DFT results

TlAgSe₂ in Pna2₁, No. 33
functional: r²SCAN+rVV10
magnetic moment: 0.00 μB per atom

B₂CS(101) surface in I4̄2d, No. 122
functional: r2SCAN
surface energy γ: 1.61 J/m²

BeGa2SnAs4 in I-42m
functional: r2SCAN
ΔEf: -0.35 eV/atom

ZnGeP₂ in Pna2₁, No. 33
functional: r2SCAN
calculated density: 4.16 g cm⁻³
energy above the convex hull of competing phases: 10 meV/atom
atomisation energy per atom: 3.31 eV/atom
experiment: ZnGeP2 (chalcopyrite, I-42d): density = 4.175 g/cm³

Cu₅Sn₄Bi₂ in P3̄m1, No. 164
functional: r²SCAN+rVV10
magnetic moment: 0.00 μB per atom

Hg2(BF4)F3 in C2/m, (20-1) surface
functional: HSE06, as a correction to r²SCAN+rVV10
remark: the crystal distorts in a learned potential
ionization potential from the HSE06 hybrid functional: 10.60 eV
electron affinity χ of the lowest-energy surface calculated with HSE06: 6.61 eV

Sr₆Ag₃Te₈ in R3̄m, No. 166
functional: r2SCAN
calculated density: 4.54 g cm⁻³
energy above the convex hull of competing phases: 422 meV/atom
atomisation energy per atom: 3.25 eV/atom
density of states at the Fermi energy: 0.44 per eV per atom

Na₂Ag₃MgTe₄(202̄1) surface in P3̄m1, No. 164
functional: r2SCAN
surface energy γ: 0.33 J/m²

Y2Zr4C5F2 in R-3m, (0001) surface
functional: r²SCAN+rVV10
vacuum work function: 4.10 eV

Ba7Sr6Hg(O2)14 in P-1
functional: r2SCAN
energy above the convex hull of competing phases: 46 meV/atom

Bi₂O₃ in Fd3̄m, No. 227
functional: r²SCAN+rVV10
ΔEf: -1.29 eV/atom
experiment: Bi2O3 (monoclinic, P21/c): formation enthalpy = -574 kJ/mol (298 K)

InAl3N4 in Pmn21
functional: r2SCAN
G-modulus: 108 GPa
Young's modulus (Y): 274 GPa

Y₅Cu₄Sb₃ in P3̄m1, No. 164, compare: mixture
functional: RPBE against the same mixture relaxed again
RPBE energy relative to the mixture of competing phases: 40 meV/atom

Hf₂TiC₂ in C2/m, No. 12
functional: r2SCAN
G-modulus: 132 GPa
Young's modulus (Y): 321 GPa

Ba11Sb4Te5 in Cc
functional: r²SCAN+rVV10
G-modulus: 17 GPa
Young's modulus (Y): 43 GPa

TaNbO₅ in Cm, No. 8
functional: perturbation theory for the dielectric response (r²SCAN)
ε∞ (polaron model input): 4.73

Ir₂Sn₃Ge in R3̄m, No. 166
functional: r2SCAN
mean atomic volume: 20.5 A^3/atom

In2SbAs in P212121, (010) surface
functional: r²SCAN+rVV10
surface energy γ: 0.43 J/m²

Fe₁₂CN₂(110) surface in C2/c, No. 15
functional: r2SCAN
surface energy γ: 2.06 J/m²

Cd₄Ti₈N₇ in P3̄m1, No. 164, face: (0 1 5)
functional: r2SCAN
area fraction of {015} facets in the Wulff shape: 41 %

Ba₂AlTaO₆ in P6₃/mmc, No. 194
functional: r2SCAN
mean atomic volume: 13.1 A^3/atom

Pt₃Ga₂Si₄(011̄1) surface in P3̄m1, No. 164
functional: r2SCAN
surface energy γ: 1.00 J/m²

MnCo₆Al₅ in P3̄m1, No. 164
functional: r2SCAN
remark: the magnetic order is undecided
largest atomic magnetic moment: 3.22 Bohr magnetons
saturation magnetisation μ_0M_s: 0.00 T
absolute DOS spin polarization at EF: 0.00 %
energy of the lowest non-ferromagnetic order relative to the ferromagnetic state: -2.9 meV per magnetic atom

KNaCu₂Se₂ in P3̄m1, No. 164
functional: the study of doping limits (r²SCAN, against HSE06's band edges)
p-type Fermi-level pinning energy above the valence-band maximum: -1.20 eV
n-type doping limit below the conduction band minimum: 0.97 eV

RbBiSiO₅ in Pna2₁, No. 33
functional: HSE06
computed minimum direct band gap: 2.65 eV

LiRhCdSn in R-3m
functional: r²SCAN+rVV10
ΔEf: -0.40 eV/atom

LaAl₂Ge₂ in P3̄m1, No. 164
functional: r2SCAN
mean atomic volume: 22.4 A^3/atom
experiment: volume = 22.43 Å³/atom (diffraction)

orthorhombic antiperovskite Sr₃SiO
functional: r²SCAN+rVV10
mean atomic volume: 25.3 A^3/atom
experiment: volume = 25.54 Å³/atom (diffraction)

V8S7 in Pm, (010) surface
functional: r2SCAN
r²SCAN adsorption energy E_ads of molecularly adsorbed N₂: -1.85 eV

La₆UN₈ in Fm3̄m, No. 225
functional: r2SCAN
calculated density: 6.91 g cm⁻³
atomisation energy per atom: 6.03 eV/atom

AgHfTi₂S₆(0001) surface in P3̄1m, No. 162
functional: r2SCAN
surface energy γ: 0.31 J/m²

SbO(AsO₄) in C2/c, No. 15
functional: r²SCAN+rVV10
electron density-of-states effective mass: 0.44 mₑ
m*_DOS,h: 5.50 mₑ
minimum interband spacing to the next-higher band over near-edge electron states: 2.36 eV
smallest principal value of the conduction-band effective mass tensor: 0.41 mₑ
electron effective mass in the heaviest direction: 0.49 mₑ
splitting between the spin-up and spin-down conduction band minima: 0.00 eV